Simulation summary

## monoclinic InGaAl5PAs6 (Cm, monoclinic)
DFT-PBE results
V/N: 24 Å³ per atom

## argutite (GeO$_2$)
PET-OMAD-S (machine-learned potential) results
V/N: 9 Å³ per atom
expt.: volume = 9.21 Å³/atom (diffraction)

## In4AsSb3 (Amm2)
SevenNet-l3i5 (machine-learned potential) results
V/N: 35 Å³ per atom

## α-MoB
DFT (LDA) results
V/N: 10 Å³ per atom
expt.: volume = 10.23 Å³/atom (diffraction)

## delta′-Ti$_2$N
DFT (LDA) results
V/N: 12 Å³ per atom
expt.: volume = 12.58 Å³/atom (diffraction)

## orthorhombic SrMgHfTiO$_6$ (Pmm2, no. 25)
SevenNet-l3i5 (machine-learned potential) results
V/N: 14 Å³ per atom

## Cu6Te2SSe3 (P3m1)
MACE-MPA-0 (machine-learned potential) results
V/N: 21 Å³ per atom

## B2 VFe
MACE-MPA-0 (machine-learned potential) results
V/N: 12 Å³ per atom
expt.: volume = 12.32 Å³/atom (diffraction)

## KCoNiIn9 (P-6m2)
DFT-PBEsol results
V/N: 23 Å³ per atom

## triclinic SnGe$_2$S$_2$O$_4$ (P1, no. 1)
DFT-PBEsol results
V/N: 18 Å³ per atom

## orthorhombic VNbS$_4$ (vanadium niobium sulfide) (Cmmm, no. 65)
MACE-MPA-0 (machine-learned potential) results
V/N: 19 Å³ per atom

## trigonal B$_2$AlP$_2$As (P3m1, no. 156)
DFT-PBE results
V/N: 15 Å³ per atom

## orthorhombic VSn$_2$MoO$_8$ (vanadium tin molybdenum oxide) (Imm2, no. 44)
DFT-PBEsol results
V/N: 11 Å³ per atom

## orthorhombic TiSiO$_4$ (Cmmm, no. 65)
MACE-MPA-0+D3(BJ) (machine-learned potential) results
V/N: 9 Å³ per atom

## orthorhombic intermetallic NiCuAg (Cmcm, no. 63)
DFT-PBE results
V/N: 14 Å³ per atom

## NaLaTi2O6 (I-42m)
DFT-PBE results
V/N: 12 Å³ per atom